Cd6ZnS2Se5 (R3m) was studied in DFT (PBEsol), where its atomic volume equals 26.4 A^3/atom.
Zn2HfGeO6 (R3) was studied in DFT (r2SCAN), where its atomic volume equals 10.6 A^3/atom.
OsNa3S4 (I4/mmm) was studied in DFT (r2SCAN), where its atomic volume equals 20.7 A^3/atom.
Within DFT (r2SCAN), CaIn2Sb (P4/mmm) is found to have an atomic volume of 27.1 A^3/atom.
Within DFT (r2SCAN), Sn3Bi2As6 (R3m) is found to have an atomic volume of 25.5 A^3/atom.
Within TM, CaOsPtSi2 (I-4m2) is found to have an atomic volume of 16.6 A^3/atom.
Within optPBE-vdW, MgSn3PbSe5 (Cm) (-0.5% uniaxial strain along [001]) is found to have an atomic volume of 27.6 A^3/atom.
Within MACE-MPA-0 (machine-learned potential), Fe2Rb6O5 (Cm) is found to have an atomic volume of 24.1 A^3/atom.
4H-Ge was studied in Tersoff (force field), where its atomic volume equals 22.6 A^3/atom. As measured, Ge (Fd-3m) has a volume of 22.64 Å³/atom (298 K, diffraction).
Within HSE12s, ZrSc8N6 (R-3) (at 1.5 GPa) is found to have an atomic volume of 13.9 A^3/atom.
CuPt4Ni4 (I4/mmm) (+3% biaxial strain in the (110) plane) was studied in MACE-MPA-0 (machine-learned potential), where its atomic volume equals 13.6 A^3/atom.
Within DFT (PBEsol), Ge5STe4 (C2/m) is found to have an atomic volume of 24.2 A^3/atom.
AlH3 (R-3c) (at 15 GPa) was studied in vdW-DF-C09, where its atomic volume equals 6.5 A^3/atom. As measured, AlH3 (Pnnm) at ambient pressure has a volume of 9.52 Å³/atom (293 K, diffraction).
Cs4AsI (R-3m) was studied in PET-MAD-S 1.6 (machine-learned potential), where its atomic volume equals 58.8 A^3/atom.
Within hybrid DFT (HSE06), NaAcPb2S4 (Cmme) is found to have an atomic volume of 26.8 A^3/atom.
Within hybrid DFT (HSE06), Nb6Mg3O11 (P-3m1) (-2.25% biaxial strain in the (0001) plane) is found to have an atomic volume of 11.4 A^3/atom. In experiments on unstrained Nb6Mg3O11 (P-3m1), the volume is 11.80 Å³/atom (diffraction).
Within DFT (r2SCAN), Sn4Au4Sr3Ba (C2/m) is found to have an atomic volume of 28.7 A^3/atom.
Within SevenNet-0 (machine-learned potential), Mn3Se4 (Fd-3m) (remark: not the ground state) is found to have an atomic volume of 22.1 A^3/atom.
LiH3NBr (P2_1) was studied in MACE-MPA-0+D3(BJ) (machine-learned potential), where its atomic volume equals 13.0 A^3/atom.
Within PET-OMAD-S+D3(BJ) (machine-learned potential), orthorhombic FeS2 is found to have an atomic volume of 12.7 A^3/atom. Experimentally, FeS2 (Pnnm) has a volume of 13.61 Å³/atom (diffraction).
Sc4AsO4 (I4/m) was studied in MACE-MPA-0 (machine-learned potential), where its atomic volume equals 13.5 A^3/atom.
Within hybrid DFT (HSE06), Pb2Nb2O7 (C2/m) is found to have an atomic volume of 18.1 A^3/atom.
Within PET-OMat-S (machine-learned potential), YFeNi4 (F-43m) is found to have an atomic volume of 13.5 A^3/atom.
Within DFT-LDA, Zr4C3P (R-3m) is found to have an atomic volume of 13.8 A^3/atom.
Within PET-OMat-S (machine-learned potential), CuRhTi6 (Cmmm) is found to have an atomic volume of 15.9 A^3/atom.
Within DFT (PBEsol), Pd2Si (P63/mmc) (at 15 GPa) is found to have an atomic volume of 13.0 A^3/atom. Experiment gives Pd2Si (P-62m) at ambient pressure a volume of 13.94 Å³/atom (diffraction).
Sr2ZrPdO6 (Fm-3m) was studied in hybrid DFT (HSE06), where its atomic volume equals 12.9 A^3/atom.
A15 V3Pt (Pm-3n) (at 4.5 GPa) was studied in TM, where its atomic volume equals 13.4 A^3/atom. Experiment gives V3Pt (Pm-3n) at ambient pressure a volume of 13.95 Å³/atom (diffraction).
Cu2FeAlO4 (P-31m) was studied in DFT (PBEsol) (remark: doubtful), where its atomic volume equals 9.8 A^3/atom.
Mg2Pb6TeSSe6 (I4mm) was studied in SevenNet-0 (machine-learned potential), where its atomic volume equals 28.4 A^3/atom.
ScKFr2Cl6 (Fm-3m) was studied in DFT (PBEsol), where its atomic volume equals 32.0 A^3/atom.
Within DFT (r2SCAN), CoCaF5 (C2/m) (-1% biaxial strain in the (001) plane) is found to have an atomic volume of 14.3 A^3/atom.